Computed values

## PbBi2ZrO6 [I-42m, no. 121]
PBEsol results
volume: 16 Å³/atom

## Li2H2OTe [Pm, no. 6]
PBE+D3(BJ) results
volume: 13 Å³/atom

## Li2TaNbO6 [R-3], at 8 GPa
PBEsol results
volume: 10 Å³/atom

## anatase TiO2
PBE results
volume: 12 Å³/atom
lab value: volume = 11.36 Å³/atom (diffraction)